We ran MACE-MPA-0 (machine-learned potential) on Na2PtC2 (P-3m1) and found that its volume is 18.9 Å³ per atom. When Si7C3 (R3m) is calculated with MEAM (force field) (remark: doubtful: it relaxed to a cell whose proportions differ from the given one's by over 8%), the volume is 14.1 Å³ per atom. In the lab, unstrained VN (Fm-3m) shows a volume of 8.79 Å³/atom (diffraction). We ran PBE on VN (P6_3/mmc) ((0001) plane strained biaxially by +0.5%) and found that its volume is 8.6 Å³ per atom. When GaAl4PAs4 (R3m) (+2% biaxial strain in the (0001) plane) is calculated with PET-OMat-S+D3(BJ) (machine-learned potential), the volume is 22.9 Å³ per atom.